BEEF-vdW run on Sn2GaAu7Sb2 [I4/mmm, No. 139], neutral Ga-on-Au antisite (10-fold site), simulation box of 24 atoms finished: mean density of states in a window of roughly ±0.4 eV centred on EF = 0.435 states/eV per atom
r²SCAN run on PdRuLaSi2 [I-4m2, No. 119], (100) facet, 12.3 Å thick film finished: mean density of states in a window of roughly ±0.2 eV centred on EF = 0.437 states/eV per atom
PBEsol+SOC run on Al8RuOs2Fe [Pm, No. 6] finished: mean density of states in a window of roughly ±0.4 eV centred on EF = 0.356 states/eV per atom, highest spin moment of any atom = 0.821 μB, highest atom-resolved orbital moment mL in absolute value = 0.022 μB
HSE run on tetragonal TaAgO3, (100) facet, 8.3 Å thick film finished: electron affinity = 3.50 eV
r²SCAN+rVV10 run on ZnMnIn2F6 [Fm-3m, No. 225] finished: highest spin moment of any atom = 4.416 μB
HSE run on GeSi5 [P-6m2, No. 187], Ga replacing Si (site 2 of 5), 1 in every 40 substituted finished: computed HOMO-LUMO gap = 0.000 eV
HSE run on Mg3N2 [Ia-3, No. 206] finished: computed largest eigenvalue gap in the neighborhood of the Fermi level = 2.759 eV, computed HOMO-LUMO gap = 2.759 eV; vs experiment: band gap = 2.8 eV
GGA-PBEsol run on CuAg2 [P4/nmm, No. 129], (001) facet, 11.1 Å thick film finished: mean density of states in a window of roughly ±0.2 eV centred on EF = 0.286 states/eV per atom
r²SCAN run on Ti3WC4 [I4/mmm, No. 139], (100) facet, 6.4 Å thick film finished: mean density of states in a window of roughly ±0.2 eV centred on EF = 0.227 states/eV per atom
DFT-LDA run on BiSc5 [Cmmm, No. 65], (100) facet, 6.7 Å thick film finished: mean density of states in a window of roughly ±0.2 eV centred on EF = 1.948 states/eV per atom
HSEsol run on InSiS3, sheet finished: computed bandgap energy = 2.82 eV
GGA-PBEsol run on SnRuLi2O6 [Pnn2, No. 34], (100) facet, 4.9 Å thick film finished: highest spin moment of any atom = 0.000 μB